When hexagonal HgO (+1.6% [0001] uniaxial strain) is calculated with rVV10, the volume is 17.1 Å³ per atom. In experiments on unstrained HgO (Imm2), the volume is 16.13 Å³/atom (diffraction).
We ran HSE12s on tetragonal At2 Cl2 Cs2 Pb1 (space group I4/mmm) (pressurized to 6 GPa) and found that its volume is 36.3 Å³ per atom.
When Sr2RuAlO6 (space group Fm-3m) is calculated with DFT-r2SCAN (remark: not the ground state), the volume is 11.4 Å³ per atom.
We ran DFT-PBEsol on rhombohedral Cd1 Mg1 Te3 Zn1 (space group R3m) and found that its volume is 31.8 Å³ per atom.
We ran optPBE-vdW on monoclinic As1 B4 N2 P1 (space group Pm) and found that its volume is 9.3 Å³ per atom.
When hexagonal close-packed Zn (starting from hexagonal close packing) is calculated with HISS, the volume is 14.9 Å³ per atom. Experimentally, it has a volume of 15.21 Å³/atom (diffraction).
When monoclinic Cd1 N6 (space group C2) (-1.2% [100] uniaxial strain) is calculated with DFT (LDA), the volume is 12.5 Å³ per atom.
We ran DFT (LDA) on beta-PbO (+1% (100) biaxial strain) and found that its volume is 18.5 Å³ per atom. In experiments on unstrained PbO (Pbcm), the volume is 19.08 Å³/atom (diffraction).
When tetragonal K1 O2 Rb1 Zn1 (space group I4mm) is calculated with BLYP, the volume is 23.8 Å³ per atom.
We ran BLYP on Nb2VMo (space group Fm-3m) and found that its volume is 17.0 Å³ per atom.
We ran DFT-r2SCAN on triclinic As1 S2 Sc1 (space group P1) and found that its volume is 24.2 Å³ per atom.
When orthorhombic Al3 Cu2 Ir2 Pt1 (space group Cmm2) is calculated with DFT-r2SCAN, the volume is 13.5 Å³ per atom.
When cubic Li1 Pd2 Sn1 (space group Fm-3m) is calculated with MACE-MPA-0 (machine-learned potential), the volume is 16.0 Å³ per atom. Experiment gives Li1 Pd2 Sn1 (Fm-3m) a volume of 15.36 Å³/atom (diffraction).
We ran DFT-r2SCAN on trigonal Al3 Ti2 W1 (space group P-3m1) and found that its volume is 15.6 Å³ per atom.
We ran DFT-PBEsol on hexagonal Ag1 In1 Zn1 (space group P-6m2) and found that its volume is 18.8 Å³ per atom.
When orthorhombic As1 Nb1 P1 Ta1 (space group Imm2) is calculated with DFT-HSE06, the volume is 16.4 Å³ per atom.
We ran HSE06+D3(BJ) on monoclinic Ga2 S3 Te2 (space group C2/m) and found that its volume is 24.1 Å³ per atom.
When Y3GaN (space group Pm-3m) is calculated with DFT-PBEsol, the volume is 20.7 Å³ per atom.
When LaTi2Ir2 (space group I4/mmm) is calculated with DFT-PBEsol, the volume is 19.5 Å³ per atom.
When orthorhombic Fe1 Hf1 Mn1 P2 (space group F222) is calculated with DFT-PBEsol, the volume is 12.5 Å³ per atom.
We ran BEEF-vdW on Hg4Se3Te (space group R3m) and found that its volume is 33.5 Å³ per atom.
We ran rVV10 on SrSb2O4 (space group C2/m) and found that its volume is 18.4 Å³ per atom.
We ran TM on orthorhombic Ge1 Nb2 Sc2 Sn1 (space group Imma) and found that its volume is 20.0 Å³ per atom.
When hexagonal Ga1 Mg1 Pd1 (space group P-6m2) is calculated with WC, the volume is 16.2 Å³ per atom.